Simulation summary

tetragonal HfSiO4 (I4_1/amd), vacancy–hydrogen complex (V(Hf)–H(i)); PBE0; transition level (3−/1−) above E_v 2.28 eV
trigonal Zr6CO (P-31c), (10-11) surface, outermost layer Zr, subsurface O; r²SCAN; work function 3.3 eV
cubic Laves phase HfNi2, (100) surface, outermost layer half a plane of Hf, subsurface 2 Ni; r²SCAN; work function 4.0 eV
tetragonal Y5Sb4S (I4/m), (001) surface, outermost layer Y5Sb4S, subsurface Y5Sb4S; r2SCAN+rVV10; γ_surf 0.7 J/m^2
hexagonal WSi2, (10-11) surface, outermost layer half a plane of Si, subsurface Si, from the bulk band edges; r²SCAN; EA 4.2 eV
monoclinic HfO2 (P2_1/c), sulfur–yttrium complex (S(O)–Y(Hf)); HSE06 (remark: a level of S_O–Y_Hf may be missing); pair binding energy (isolated defects minus complex) for S(O)⁴⁺ + Y(Hf)¹⁻ ⇌ (S(O)–Y(Hf))³⁺ 1.20 eV; pair binding energy (isolated defects minus complex) for S(O)²⁺ + Y(Hf)¹⁻ ⇌ (S(O)–Y(Hf))¹⁺ 0.76 eV; pair binding energy (isolated defects minus complex) for S(O)⁰ + Y(Hf)¹⁻ ⇌ (S(O)–Y(Hf))¹⁻ 0.23 eV
Na3As-type Li3P, (10-11) surface, outermost layer Li, subsurface 2 Li, from the bulk band edges; r²SCAN; EA 1.9 eV
monoclinic MgHf5N6 (C2/m), (10-1) surface, outermost layer MgHf5N6, subsurface MgHf5N6; r²SCAN; work function 1.8 eV
hexagonal K3P (P6_3/mmc), (0001) surface, outermost layer K, subsurface KP, from the bulk band edges; r2SCAN+rVV10; EA 1.6 eV
ZrP2S6 (P42/m), Se on S's site, site 4j at 0.18 0.84 0, in the growth that favours it most; r2SCAN with HSE06 band edges; defect formation energy at mid-gap -0.02 eV
half-Heusler MgPdSb, (111) surface, outermost layer Sb, subsurface Pd; r²SCAN; work function 4.8 eV
TiZrS (Pnnm), configurationally random alloy; r²SCAN; heat of formation -1.2 eV atom⁻¹
monoclinic InGaZnO4 (P2/m), silicon–vacancy complex (Si(Ga)–V(O)), an ordered alloy; HSE06; transition level (1+/3+) above E_v 2.25 eV; transition level (1+/3+) below E_c 0.73 eV
Ti2Ir2BiAs (Pm), As vacancy, site 1b at 0.62 0.5 0.39; HSE06 (remark: further charges may be stable); triple acceptor level (3−/2−) above E_v 1.00 eV; triple acceptor level (3−/2−) below E_c 0.24 eV
orthorhombic AlSiP3 (Pnma), germanium-for-phosphorus substitution, site 8d at 0.11 0.06 0.61; r2SCAN with HSE06 band edges; acceptor level (1−/0) above E_v 0.13 eV; acceptor level (1−/0) below E_c 0.74 eV
tetragonal Ba13Sn8Si6As22 (I-42m), tin antisite on the barium site, site 16j at 0.13 0.37 0.58, in the growth that favours it most; r2SCAN+rVV10 with HSE06 band edges (remark: further charges may be stable); defect formation energy of the 0 charge state for E_F at the valence band edge 0.62 eV
monoclinic BiScS3 (P2_1/m), bismuth self-interstitial; r2SCAN+rVV10 with HSE06 band edges (remark: further charges may be stable); triple donor level (2+/3+) above E_v 1.68 eV; triple donor level (2+/3+) below E_c 0.13 eV; double donor level (1+/2+) above E_v 1.76 eV; double donor level (1+/2+) below E_c 0.06 eV; donor level (0/1+) above E_v 1.80 eV; donor level (0/1+) below E_c 0.01 eV
ThPtGa (P-62m), dilute Cu solute; r²SCAN (remark: it replaces Ga; with a chemical potential of -0.79 eV for the replaced atom); solution energy E_sol (elemental solute reference) 0.20 eV
TiSbSe4 (C2/m); r2SCAN+rVV10; theoretical 1L band gap 0.00 eV
triclinic Sr5Mo2N7 (P-1); r²SCAN; cell volume per atom 18 Å^3/atom; vs measured: volume 17.53 Å³/atom (diffraction)
monoclinic Gd4B3C4 (P2/m); r²SCAN; shortest B–C bond length 1.46 Å; shortest Gd–C bond length 2.29 Å
Sr2GeO4 (Fddd), O vacancy; r2SCAN with HSE06 band edges (remark: further charges may be stable); ZPL energy for electron capture by the +2 charge state 2.63 eV; reorganization energy for electron capture by the q = +2 defect 1.92 eV; mean energy of the phonons coupled to electron capture by a center of charge +2 14 meV; HR factor S, lower limit (e⁻ capture, charge state +2) 139.2; classical barrier for nonradiative electron capture in the +2 charge state 0.07 eV
orthorhombic ordered Mg0.5Cd0.5Te (Pmc2_1), tellurium antisite on the cadmium site; r2SCAN+rVV10 with HSE06 band edges; no. of unpaired e⁻ (charge +2) 0.00; no. of unpaired e⁻ (charge +1) 1; no. of unpaired e⁻ (charge 0) 0.00; no. of unpaired e⁻ (charge -2) 0.00
Y2MoMnO7 (Fd-3m), configurationally random alloy; r2SCAN+U; cell volume per atom 12 Å^3/atom
Ba9Ge4O (I4/m), (100) surface, ending in BaO over Ge, from the bulk band edges; r²SCAN; ionisation energy 2.3 eV
alpha-AgSbS2 (C2/c), (31-2) surface, outermost layer 3 S, subsurface S, from the bulk band edges; HSE06; ionisation energy 6.0 eV
LaNi3In6 (Pmmn), (011) surface, ending in La over In; r²SCAN; directionally averaged tensile surface stress 1.8 N/m
tetragonal MgAl2 (I4_1/amd), (101) surface, outermost layer Mg, subsurface Al, Mg and Al; r²SCAN; directionally averaged tensile surface stress 1.9 N/m
orthorhombic V2O5 (Pnma), (100) surface, outermost layer O, subsurface VO2; r2SCAN+rVV10; O surface-atom displacement along the outward normal, referenced to the slab center -0.12 Å
Y2O3, Cl migration by the interstitial mechanism, bixbyite, charge +1; r²SCAN (remark: this method missed its lab check); activation energy for 3D migration 1.58 eV
YPt2B (P6222), neutral Pt vacancy, Pt-rich; r²SCAN; E_form 2.8 eV
L21 ScNi2Ga, (100) surface, outermost layer half a plane of Ni, subsurface ScGa; r²SCAN; work function 4.2 eV